At the DFT-PBEsol level, PbSi$_{3}$C$_{2}$Ge$_{2}$ [P3m1, trigonal] shows a V/N of 17.4 Å³ per atom.

According to DFT (LDA), In$_{3}$Ga$_{2}$Al$_{2}$P$_{7}$ [R3m, rhombohedral] (+2.4% biaxial strain parallel to (10$\bar{1}$0)) has an ε$_{zz}$ (z normal to the (10$\bar{1}$0) plane) of -1.640 %.

At the DFT-PBE level, Mn$_{6}$CdGaC$_{2}$ [P4/mmm, tetragonal] shows a net magnetization of 1.11 μB per atom.

At the DFT (LDA) level, ZrSi5C3Ge3 [P3m1] (remark: doubtful: it includes the strain energy of another functional's geometry) shows a formation energy of 0.26 eV atom⁻¹.

According to DFT-r2SCAN, alpha′-digallium trisulfide [Cc, monoclinic] (remark: doubtful) has a directionally averaged hole effective mass (harmonic mean) of 0.897 m_e.

At the rigid-ion Morse (force field) level, anatase titanium(IV) oxide (-3% biaxial strain parallel to (001)) shows a ΔE vs. the undeformed cell of 20.49 meV atom⁻¹ and a mean in-plane stress σ$_{∥}$ (positive = tensile) of -9.471 GPa.

According to vdW-DF2, tetragonal titanium(II) hydride (-1.6% biaxial strain parallel to (001)) (remark: without LO-TO splitting) has a highest Γ-point phonon frequency of 1284 cm⁻¹.

At the DFT-PBE level, MgZn5O6 [Cm] (+0.8% biaxial strain in the (001) plane) shows an electron effective mass m* of 0.18 m_e.

Experiment gives AlMn (τ, P4/mmm) an ordered moment of 1.94 μB (for Mn). At the DFT-PBE level, tau-AlMn shows a density of states within about 0.2 eV of the Fermi energy of 0.541 states/eV per atom, an average band velocity magnitude at E$_{F}$ of 4.612 10⁵ m/s, a spin polarization near the Fermi level of -38.97 % and a highest spin moment of any atom of 2.368 Bohr magnetons.

At the rev-vdW-DF2 level, HfSi$_{3}$O$_{8}$ [P2/m, monoclinic] (lattice parameters set to GeSi$_{3}$O$_{8}$ values) shows a calculated minimum direct energy gap of 1.716 eV.

According to DFT-PBEsol, LiAg$_{2}$H$_{6}$ [P321, trigonal] (-1.5% biaxial strain parallel to (10$\bar{1}$0)) has a V/N of 8.7 Å³ per atom.

According to DFT-r2SCAN, GaAl$_{2}$BN$_{4}$ [Pm, monoclinic] has a formation energy of -1.11 eV atom⁻¹.

At the MACE-MPA-0 (machine-learned potential) level, Fe4Co4CN [P4/mmm] (remark: without LO-TO splitting) shows a highest Γ-point phonon frequency of 593 cm⁻¹.

At the PET-OMat-S (machine-learned potential) level, CdMnAsCl [R3m, rhombohedral] (+2% biaxial strain parallel to (10$\bar{1}$0)) (remark: not the ground state) shows a ΔE vs. the undeformed cell of 2.091 meV atom⁻¹ and a mean in-plane stress σ$_{∥}$ (positive = tensile) of 0.623 GPa.

According to DFT-r2SCAN, Ru$_{9}$Pt [P$\bar{6}$m2, hexagonal] (-1.5% biaxial strain parallel to (10$\bar{1}$0)) has a V/N of 13.4 Å³ per atom.

According to SCAN, AuGaO$_{3}$ [C2/c, monoclinic] has a calculated minimum direct energy gap of 2.092 eV.

According to PBE+D3, Sb2SSeTe [R3m, #160] has a softest optical mode frequency at q = 0 (negative if unstable) of 51.56 cm⁻¹.

According to DFT-PBE, Fe$_{3}$Ni$_{4}$Hg [Pmmm, orthorhombic] (-0.8% biaxial strain parallel to (001)) has a V/N of 12.4 Å³ per atom.

At the DFT-PBE level, PtCo$_{2}$Al$_{6}$ [P4/mmm, tetragonal] (at p = 2 GPa) shows a cell length a of 4.171 Å, a c-axis length of 8.106 Å, a crystallographic density D$_{x}$ of 5.592 g cm⁻³, a mean nearest-neighbour distance of 2.464 Å, a shortest Al–neighbor distance in the first coordination shell of 2.452 Å and a largest Al–ligand distance in the first coordination shell of 2.949 Å.

According to DFT (LDA), ScCu$_{2}$InO$_{4}$ [P$\bar{3}$m1, trigonal] has a softest optical mode frequency at q = 0 (negative if unstable) of 42.86 cm⁻¹.

According to DFT-PBE, Mg$_{5}$In$_{2}$ [C2/m, monoclinic] (+2% biaxial strain parallel to (100)) has a calculated E$_{g}$ of 0.00 eV.

According to DFT-r2SCAN, ZrTiN2 [R-3m] (-3.6% biaxial strain in the (0001) plane) has a calculated E$_{g}$ of 0.00 eV.

According to DFT-PBEsol, NbCoCu [Imma] (-1.6% biaxial strain in the (001) plane) has a net magnetization of 0.00 μB per atom.

At the PBEsol+D3(BJ) level, GaAl$_{3}$P$_{3}$As [Cm, monoclinic] (biaxially strained by +2% in the (001) plane, cell otherwise fixed) shows a directionally averaged hole effective mass (harmonic mean) of 0.256 m_e.

At the PET-MAD-S 1.6 (machine-learned potential) level, Al$_{4}$Sb$_{2}$AsP [P$\bar{4}$2m, tetragonal] shows a G$_{VRH}$ of 34.26 GPa, a Young's modulus (Voigt–Reuss–Hill average) of 86.39 GPa, a single-crystal elastic constant C11 of 89.93 GPa, a single-crystal elastic constant C12 of 45.06 GPa, a single-crystal elastic constant C13 of 44.74 GPa and a single-crystal elastic constant C33 of 93.35 GPa.

According to mBJ, In$_{3}$AlO$_{6}$ [R3, rhombohedral] has an electron effective mass m* of 0.30 m_e.

Measurements on unstrained Ni1.5Mn1.5Sn (alloy, Fm-3m) find a saturation moment per atom of 1 μB (3 K, SQUID M(H) extrapolated from 7 T to zero field). According to DFT-PBEsol, Mn3Ni3Sn2 [Amm2] (+2.4% biaxial strain in the (001) plane, other dimensions held) has a net magnetization of 0.99 μB per atom.

According to DFT-PBE, a sheet of Re2VS4Se2 (remark: doubtful) has a workfunction of 3.97 eV.

When WSSe (P3m1) is measured, the highest zone-centre phonon is 422 cm⁻¹ (film, 1 layer, 10 K, Raman). At the optB88-vdW level, WSSe [R3m, rhombohedral] (remark: without LO-TO splitting) shows a highest Γ-point phonon frequency of 405 cm⁻¹.

According to DFT-PBE, Y$_{2}$AlBN$_{4}$ [Cm, monoclinic] (at p = 7.5 GPa) has a V/N of 12.5 Å³ per atom.

According to DFT-r2SCAN, calcium ruthenium trioxide (CaRuO$_{3}$) [I4/mcm, tetragonal] has a density of states within about 0.2 eV of the Fermi energy of 0.308 states/eV per atom, a spin polarization near the Fermi level of -96.83 % and a highest spin moment of any atom of 1.465 Bohr magnetons.

According to DFT-PBEsol, HfZr$_{2}$TaSi$_{4}$ [Pmm2, orthorhombic] has a crystallographic density D$_{x}$ of 7.994 g cm⁻³, a mean nearest-neighbour distance of 2.666 Å, a cell length a of 3.785 Å, a lattice parameter b of 7.521 Å, a c-axis length of 4.774 Å and a mean distance d$_{avg}$ of the 12 nearest atoms from the Ta site of 2.910 Å.